crystal, symmetry, case, functional, atomic volume [Å³/atom], observed
SiGe, C2/c, -, PBEsol, 21.3, -
Cu4PtHf, F-43m, -, SCAN, 13.0, -
Cu3Au, Pmmm, -, r2SCAN, 13.1, Cu3Au (Pm-3m): volume = 13.08 Å³/atom (diffraction)
γ-indium monoselenide, -, -, HSE06+D3, 30.1, -
NbRhAl2, P4/mmm, -, PET-OMAD-S (machine-learned potential), 14.8, -
Ru3Ir, Pmmm, -, r2SCAN+SOC, 13.7, -
AlTiO3, R-3, +1% (0001) biaxial strain, PBEsol, 9.6, -
GaAg5Zr, P4/mmm, -, SevenNet-0 (machine-learned potential), 19.4, -
AgCuO2, Pmna, -, MACE-MPA-0 (machine-learned potential), 12.9, AgCuO2 (R-3m): volume = 12.39 Å³/atom (diffraction)
Ta2Se, P4/nmm, +3% biaxial strain in the (001) plane, r2SCAN+D3(BJ), 19.5, unstrained Ta2Se (P4/nmm): volume = 18.67 Å³/atom (diffraction)
Pt6TiSi4, P-6m2, -, HSE06, 14.9, -
AlNbO4 (aluminum niobate), P2/c, -, PBEsol, 10.0, -
In4GaP5, I-4, -3% uniaxial strain along [100], LDA, 23.5, -
ordered CdSe0.5Te0.5, R-3m, -, PET-OMat-S (machine-learned potential), 26.2, -
VAlGaInAs4, Pm, -, PBEsol, 23.9, -
ullmannite-type IrSbSe, -, -, LDA, 19.3, -